First-principles data

compound & space group & case & theory & volume [Å³ per atom] & measured \\
\hline
Pb3GeTe4 & P4/mmm & - & LAK & 36 & - \\
MgO & Fm$\bar{3}$m & (111) plane strained biaxially by -0.8% & PBE & 9 & unstrained MgO (Fm-3m): volume 9.34 Å³/atom (300 K, diffraction) \\